Calculated properties

thallium tin selenide (TlSnSe3) (P-31m, no. 162) was studied in HSE06+D3(BJ), where its theoretical band gap equals 0.00 eV.

Within SevenNet-l3i5 (machine-learned potential), Mg2Zn2SnGeO8 (C2/m) is found to have a wavenumber of the lowest-lying optical phonon at the Brillouin zone centre (negative if imaginary) of 117.8 cm-1.

Within HISS, Y2C3N6 (C2/m, no. 12) (remark: without LO-TO splitting) is found to have a top zone-centre optical mode of 2172 cm-1.

Within rVV10, LiH3SO (C2/m, no. 12) is found to have a cell volume per atom of 11.6 Å³/atom.

Within HSE, alpha-silver gallium oxide is found to have a theoretical band gap of 2.07 eV. Measurements on AgGaO2 (R-3m) find a band gap of 2.38 eV (α, delafossite).

Within r²SCAN, mercury aluminum bismuth oxide (Hg2AlBiO6) (R3, no. 146) is found to have a theoretical band gap of 0.28 eV.

Within GGA-PBEsol, ordered Mg0.2Zn0.8Te (I-4m2, no. 119) is found to have a cell volume per atom of 28.9 Å³/atom.

Within r2SCAN+D3(BJ), indium gallium aluminum nitride (InGaAl3N5) (R3m, no. 160) (remark: doubtful: it includes the strain energy of another functional's geometry) is found to have a formation energy of -1.08 eV/atom.

intermetallic Fe3Sn2Pb (Amm2, no. 38) was studied in r²SCAN, where its ρ equals 8.853 g/cm³, its mean NN distance equals 2.663 Å, its mean separation ⟨d⟩ between tin and its 6 closest neighbors equals 2.714 Å and its mean separation ⟨d⟩ between lead and its 6 closest neighbors equals 2.810 Å.

scandium hafnium tantalum oxide (Sc2HfTaO) (P4/mmm, no. 123) was studied in GGA-PBEsol (remark: without LO-TO splitting), where its top zone-centre optical mode equals 478 cm-1.

Within r²SCAN, magnesium orthogermanate (Imma, no. 74) (at 8 GPa) is found to have a cell volume per atom of 9.8 Å³/atom. When Mg2GeO4 (Fd-3m) at ambient pressure is measured, the volume is 10.01 Å³/atom (diffraction).

BaMgYWO6 (Cm, no. 8) was studied in r²SCAN (remark: without LO-TO splitting), where its top zone-centre optical mode equals 779 cm-1.